Simulation summary

compound; symmetry; system; observed; theory; remark; calculated band gap [eV]
HfTi3Ga4Sb4; I4mm; -; -; HSE06; -; 0.00
AuNi2CdN; P4/mmm; -; -; AM05; -; 0.00
In4S4TeSe; Imm2; -; -; vdW-DF-cx; -; 1.48
LiCa2NS; P4/mmm; -; -; WC; -; 0.92
AlZn2NaS4; I-42m; -; -; TM; -; 2.61
Zn2HgS2Se; Cm; -; -; r2SCANh; -; 1.06
PbMg2S2Se; Cmc21; -; -; r2SCAN; -; 2.27
RuGe2; C2/m; -; -; HSE06; doubtful; 0.26
Sn2CdBaTe4; P2/m; -; -; HSE06; -; 0.00
Cu3SeS; R3; -; -; AM05; -; 0.00
ordered InP0.5As0.5; R3m; biaxially strained by +1% in the (0001) plane; -; MS1; -; 0.23
MoTiGe4; F222; -; -; r2SCAN+SOC; -; 0.00
In2Ag2SeSTe2; P1; -; -; r2SCAN; -; 0.55
Sb2OSeS; P1; -; -; HSE06; doubtful: the cells may differ in a second way, such as a distortion that only some of them made, so their differences needn't come from the stated change; 1.65
WReS3Te; P3m1; +3.38% shear strain between [0001] and [1-100]; -; HSE06+D3(BJ); -; 0.00
InBa5; P4/mmm; biaxially strained by +2.4% in the (100) plane; -; HSE12; -; 0.00
ordered Mg0.8Zn0.2O; I4/m; -; -; HSE06; -; 5.21
InZnScY; F-43m; in the YScAgIn lattice; -; PBEsol; -; 0.00
Pd2Rb3KH4; Amm2; -2.4% axial strain in the [010] direction; -; optB86b-vdW; -; 0.96
Zn3CaMgO5; Imm2; -; -; PBEsol; -; 1.36
In6Cd2ZnY3; C2/m; -; -; HSEsol+SOC; -; 0.00
CsAgI2; P4/nmm; -; -; HSE06; -; 2.34
MgIn3O; Pm-3m; on the lattice of MgY3O; -; HSE06; -; 0.00
strontium digermanide; R-3m; -; -; PBEsol; -; 0.00
MgGeSe2; P-3m1; -; -; HSE06; -; 1.37
Pb3MgSe3Te; R3m; -; -; DD-RSH-CAM; -; 1.71
CaC2-type yttrium dicarbide; -; -2% axial strain in the [110] direction; unstrained YC2 (I4/mmm): band gap = 0 eV (a metal, no gap); r2SCAN; -; 0.00
Li2GeSe2Te; Imm2; biaxially strained by +1.5% in the (001) plane; -; HSE06; -; 1.77
Zr2FeLiO6; R3; -; -; PBEsol; -; 0.89
In3NiAg; P3m1; -; -; HSE06; -; 0.00
Cu2Al2SeS3; C2; -; -; r2SCAN+SOC; -; 2.01
AgCuSc2Se4; Cm; at a pressure of 1.5 GPa; -; HSE06; -; 1.77